Computed values

Within r2SCAN+D3(BJ), ThGeO4 (I41/amd) is found to have a volume of 14.3 Å³ per atom. Measurements on ThGeO4 (I41/amd) find a volume of 14.24 Å³/atom (diffraction). fcc Ag was studied in DFT-PBE, where its volume equals 17.9 Å³ per atom. As measured, Ag (Fm-3m) has a volume of 16.87 Å³/atom (diffraction). NaLiAsPN4 (I-4, No. 82) was studied in PET-MAD-S 1.6 (machine-learned potential), where its volume equals 10.9 Å³ per atom. zinc-blende CdO was studied in RPBE, where its volume equals 17.7 Å³ per atom. In the lab, CdO (Fm-3m) shows a volume of 12.94 Å³/atom (diffraction). Within DFT (LDA), orthorhombic NiGe is found to have a volume of 12.7 Å³ per atom. Experimentally, it has a volume of 13.40 Å³/atom (diffraction). InAlN2 (P3m1, No. 156) was studied in PET-OMAD-S (machine-learned potential), where its volume equals 12.9 Å³ per atom. Hg2ZnS2Se (P3m1) was studied in DFT-PBE, where its volume equals 25.7 Å³ per atom. Within PET-OMat-S (machine-learned potential), BiSbSe3 (Pnma, No. 62) is found to have a volume of 30.1 Å³ per atom. Within DFT (LDA), GeSi3 (C2/m, No. 12) is found to have a volume of 20.4 Å³ per atom. CuAlAsI (R3m, No. 160) was studied in PBE+D3(BJ), where its volume equals 22.6 Å³ per atom. AlIn3N4 (Pm-3m) was studied in DFT-PBEsol, where its volume equals 11.6 Å³ per atom. Within DFT-PBEsol, RuNiGeSi (Pmn2_1, No. 31) is found to have a volume of 13.3 Å³ per atom.